| formula | symmetry | system | functional | remark | result | expt. |
|---|---|---|---|---|---|---|
| PtHfSnSe6 | - | isolated sheet | PBE | doubtful: the cell and its end members may not have kept one structure | mixing energy relative to isostructural SnPt2Se6 and SnHf2Se6 sheets 20.11 meV atom⁻¹ | - |
| BiAsO4 | I41/a | neutral Cu interstitial, 24-atom cell, from the pure elements | WC | doubtful: it includes the strain energy of another functional's geometry | formation enthalpy 3.30 eV | - |
| Ru5NbTaTi3 | Pm, no. 6 | - | r2SCAN | - | volume 15.0 Å^3/atom | - |
| Mo3NaS3 | P6_3/m, no. 176 | - | PBE | - | calculated E_gap (HOMO-LUMO) 0.000 eV | - |
| Sc2In2GaN5 | Cm | neutral N interstitial, 30-atom cell, from the pure elements | r2SCAN | - | formation enthalpy 2.89 eV | - |
| (0001)-oriented VGe2 surface | P6_222, no. 180 | 4.4 Å thin film | LDA | doubtful: it includes the strain energy of another functional's geometry | surface formation energy 1.76 J/m² | - |
| (110)-oriented zinc blende SiC surface | - | slab thickness 6.2 Å, H-passivated | PBEsol+D3(BJ) | - | ionisation energy 5.15 eV | - |
| GaSb | - | - | SevenNet-0+D3(BJ) (machine-learned potential) | - | volume 28.8 Å^3/atom | - |
| Ga2AlN3 | P3m1 | - | PBEsol | - | calculated max. energy gap near EF 2.702 eV; calculated E_gap (HOMO-LUMO) 2.702 eV | Ga2AlN3 (alloy, P63mc): band gap 4.09 eV (film, photoluminescence peak) |
| LuSH | P4/nmm, no. 129 | neutral v_H, 24-site supercell | WC | doubtful: the moment doesn't fit the electron count, so bands are partly filled on this k-mesh | calculated max. energy gap near EF 0.443 eV; calculated E_gap (HOMO-LUMO) 0.000 eV | - |
| BiSb3Te6 | Pm | - | PET-OMat-S+D3(BJ) (machine-learned potential) | - | volume 32.4 Å^3/atom | - |
| Ta2VN3 | P-62m | (10-11) surface, 9.6 Å film | PBEsol | - | calculated energy band gap 0.00 eV | - |